MgGeP₂O₈ (space group C2/m) by DFT (PBEsol) => V/N 10.5 A^3/atom
ferruccite (NaBF4) (space group Cmcm) by DFT (PBEsol) (remark: without LO-TO splitting) => highest-frequency Γ mode without LO–TO splitting 1085 cm^-1
MnZn₂CoSe₄ (space group P4̄2m), +0.75% [001] uniaxial strain by MACE-MPA-0 (machine-learned potential) (remark: doubtful: it relaxed to a cell whose proportions differ from the given one's by over 8%) => E_strain 0.113 meV per atom, σ (uniaxial, tension positive) 0.211 GPa
Ca₂CdIn (space group P4/mmm) by HSE06 hybrid DFT => DOS near EF (about ±0.2 eV) 0.435 states/eV per atom, average band velocity magnitude at EF 6.364 10⁵ m/s
MgCdS2 (space group R3m), +0.5% uniaxial strain along [0001] by PET-OMat-S+D3(BJ) (machine-learned potential) => average lattice thermal conductivity at 300 K 11.11 W/(m K), phonon thermal conductivity κph in the plane normal to c at 300 K 12.44 W/(m K), c-axis phonon thermal conductivity κph at T = 300 K 8.447 W/(m K), mean κ_lat of the monoisotopic crystal at T = 300 K 11.49 W/(m K)
ZnS (space group R3m), in the unit cell of ZnSe by r2SCAN meta-GGA => static dielectric constant ε0 11.1; vs experimental value: unstrained ZnS (phase not stated): static permittivity = 8.3 (bulk value)
Na₂Pd₃ (space group Immm) by HISS => calculated band gap 0.00 eV
rhombohedral Sb₂Te₃ (space group R3̄m) by MACE-MPA-0+D3(BJ) (machine-learned potential) => V/N 31.5 A^3/atom; vs experimental value: volume = 31.24 Å³/atom (diffraction)
Cd₆Te₅Se (space group Cm), under biaxial strain of +0.75% in the (010) plane by TPSSh => calculated band gap 1.21 eV
TiHfTaGe₆ (space group P2) by MACE-MPA-0 (machine-learned potential) (remark: without LO-TO splitting) => highest-frequency Γ mode without LO–TO splitting 275 cm^-1
ScAgSe2 (space group P-421m) by DFT-LDA => Debye temperature from elastic constants 283.2 K
SnSiO₄ (space group C222₁) by DFT (PBEsol) => formation enthalpy -2.08 eV/atom
MgRhAl (space group P6̄2m) by DFT (PBEsol) => wavenumber of the lowest-lying optical phonon at the Brillouin zone centre (negative if imaginary) 110.8 cm^-1
Li2Ga (space group Cmcm), -1% uniaxial strain along [010] by r²SCAN+SOC => V/N 15.2 A^3/atom; vs experimental value: unstrained Li2Ga (Cmcm): volume = 15.83 Å³/atom (diffraction)
Ta₅MoPt₂ (space group P4̄m2) by PET-MAD-S 1.6 (machine-learned potential) => aggregate shear-wave velocity VS 1.828 km s⁻¹, Debye temperature from elastic constants 239.5 K
Cd₃ZnTe₄ (space group R3m) by DFT (PBEsol) => electron band mass 0.06 mₑ
W2PtNi (space group Pmm2) by r2SCAN meta-GGA => formation enthalpy -0.06 eV/atom
Hf₂Ta₂Al₃ (space group P6/mmm) by HSE06 hybrid DFT => V/N 17.7 A^3/atom
ZrTi3Te8 (space group R-3m) by DFT-LDA => formation enthalpy -0.73 eV/atom
RbLi₂BN₂ (space group I4/mmm), in the unit cell of KLi₂BN₂ by HSE06 hybrid DFT => calculated lowest direct bandgap 4.971 eV
B19 MoRh (space group Pmma), +1.2% uniaxial strain along [010] by HSE06 hybrid DFT => V/N 14.3 A^3/atom
Pb3Si5 (space group R3m) by DFT (PBEsol) => compression modulus 54 GPa
MgCd₂O₃ (space group P3̄m1), under biaxial strain of +0.75% in the (0001) plane by DFT (PBEsol) => wavenumber of the lowest-lying optical phonon at the Brillouin zone centre (negative if imaginary) 93.47 cm^-1, average lattice thermal conductivity at 300 K 5.076 W/(m K), phonon thermal conductivity κph in the plane normal to c at 300 K 5.176 W/(m K), c-axis phonon thermal conductivity κph at T = 300 K 4.877 W/(m K), mean κ_lat of the monoisotopic crystal at T = 300 K 5.144 W/(m K)
BaPtNiAs₂ (space group I4̄m2) by AM05 => formation enthalpy -0.66 eV/atom
InBr₂Cl (space group P1) by optB88-vdW => V/N 30.2 A^3/atom
MgZn₄Te₂Se₃ (space group P1) by vdW-DF3-opt2 => calculated lowest direct bandgap 1.301 eV
full-Heusler TaFe₂Al, at 8 GPa by r2SCAN meta-GGA => wavenumber of the lowest-lying optical phonon at the Brillouin zone centre (negative if imaginary) 236.0 cm^-1, average lattice thermal conductivity at 300 K 41.38 W/(m K), mean κ_lat of the monoisotopic crystal at T = 300 K 41.94 W/(m K)
NaAlTe₂ (space group P3̄m1) by DFT (PBEsol) => calculated band gap 0.62 eV
Zr₃NiN (space group Cmcm) by AM05 => DOS near EF (about ±0.2 eV) 0.508 states/eV per atom
Ta₅Au (space group P2/m) by LAK => DOS near EF (about ±0.4 eV) 0.864 states/eV per atom
Li2Ca2AsP (space group P-4m2) by r2SCAN meta-GGA => formation enthalpy -1.13 eV/atom
YZnPO (space group R3̄m), sheared by +2.25% between the [11̄00] and [112̄0] axes by DFT (PBEsol) => E_strain 1.560 meV per atom, shearing stress (τ) 1.386 GPa